Compound; Symmetry; Case; Theory; Remark; Result; experiment
CoSnF₆; R-3; -; r2SCAN; -; volume per atom 13 Å³/atom; volume 13.65 Å³/atom (diffraction)
gallium vanadate (GaVO₄); Pnc2; Si_Ga center, 25% Si doping; r2SCAN; -; "net magnetic moment of the simulation cell (spin only) 1 μ_B; largest single-site spin moment (m_max) 0.764 μ_B"; -
CsTlTe; P3m1; -; HSE06; -; "calculated maximum bandgap in the neighbourhood of the Fermi energy 2.135 eV; calculated energy separation between the highest filled and lowest empty states 2.135 eV"; -
CoNiGe₄; Fmmm; neutral V_Ni center, 24-atom cell, chemical potentials of the pure elements; r2SCAN+rVV10; -; defect formation energy 0.9 eV; -
Ni₆Au₂Sn₄BiSb; P1; -; r2SCAN; -; "DOS near E_F (about ±0.4 eV) 0.476 states/eV per atom; Ni₃AuSn₂Sb–Ni₃AuSn₂Bi mixing energy (Cm endmembers as reference) 0.504 meV/atom"; -
HfZrTiN₃; P2/m; neutral Hf_Zr center, 24-atom supercell; PBEsol; -; DOS near E_F (about ±0.4 eV) 0.340 states/eV per atom; -
InGaAs₂; Pmc2₁; neutral V_As center (site 2 of 2), 32-atom supercell; r2SCAN; -; "mean outward NN displacement Δr around the defect -0.172 angstrom; displacement d_max of the most displaced host atom 0.540 angstrom"; -
RhPdAs; -; (100) film, about 8 Å thick (on the ordered crystal's own axes), with Co for the outermost Rh; r2SCAN; doubtful; work function φ 4.8 eV; -
In₄Bi₂SeS; F222; -; PBEsol; -; volume per atom 27 Å³/atom; -
Ru₇Ir₅; P3m1; Co_Ru center (site 4 of 7), 4.76% Co doping; PBEsol; -; DOS near E_F (about ±0.4 eV) 0.889 states/eV per atom; -
La₃Y₆In₉Bi₂Te₁₆; P1; closely spaced impurity pair; PBEsol; doubtful: the reference from which the result counts may be unsound; pair interaction energy E_int (negative values indicate attraction) 0.177 eV; -
CaNi₄Ga₆; P-6m2; -; PET-OMat-S (machine-learned potential); -; "G_VRH 35.34 GPa; isotropic Young's modulus in the Voigt–Reuss–Hill (VRH) scheme 95.21 GPa; single-crystal elastic constant C11 143.4 GPa; single-crystal elastic constant C12 86.37 GPa; single-crystal elastic constant C13 78.29 GPa; single-crystal elastic constant C33 162.2 GPa"; -
sodium lanthanum titanate (NaLaTi₂O₆); R3; neutral V_Ti center (site 1 of 2), 40-atom cell, chemical potentials of the pure elements; r2SCAN+D3(BJ); -; defect formation energy 16.2 eV; -
Pt₂NiCuAl₂; R3m; neutral V_Cu center, 24-atom supercell; r2SCAN; -; "mean outward NN displacement Δr around the defect 0.001 angstrom; displacement d_max of the most displaced host atom 0.054 angstrom"; -
HfZr₂Pt₄Sb₄; Fmm2; -; DD-RSH-CAM; -; "calculated maximum bandgap in the neighbourhood of the Fermi energy 1.102 eV; calculated energy separation between the highest filled and lowest empty states 1.102 eV"; -
CaPd₂GaGe; P4/nmm; -; PET-OMAD-S (machine-learned potential); without LO-TO splitting; highest-frequency Γ mode without LO–TO splitting 234 cm⁻¹; -